Calculated properties

[anisotropic Eliashberg theory in r2SCAN] Li2Cu7Zn3 [Fmmm]: Tc within anisotropic Migdal-Eliashberg theory at the r2SCAN level = 0.0 K
[anisotropic Eliashberg theory in r2SCAN] TiIrGe [Pnma]: Tc within anisotropic Migdal-Eliashberg theory at the r2SCAN level = 8.8 K; vs experimental value: superconducting temperature 2.24 K (roughly, by resistivity, susceptibility and heat capacity, on a polycrystal)
[anisotropic Eliashberg theory in r2SCAN] Ba6RhPt2 [Pnnm]: Tc within anisotropic Migdal-Eliashberg theory at the r2SCAN level = 0.0 K
[anisotropic Eliashberg theory in r2SCAN] V6RhCu [Pm-3]: Tc within anisotropic Migdal-Eliashberg theory at the r2SCAN level = 3.4 K
[anisotropic Eliashberg theory in r2SCAN] PtAu3Ga2 [Cmc2_1]: Tc within anisotropic Migdal-Eliashberg theory at the r2SCAN level = 1.0 K
[anisotropic Eliashberg theory in r2SCAN] Ti4CuO2 [Cmcm]: Tc within anisotropic Migdal-Eliashberg theory at the r2SCAN level = 4.0 K
[anisotropic Eliashberg theory in r2SCAN] Al8BC5 [Cm]: Tc within anisotropic Migdal-Eliashberg theory at the r2SCAN level = 0.3 K
[anisotropic Eliashberg theory in r2SCAN] HfTa3Si2 [Fmm2]: Tc within anisotropic Migdal-Eliashberg theory at the r2SCAN level = 0.6 K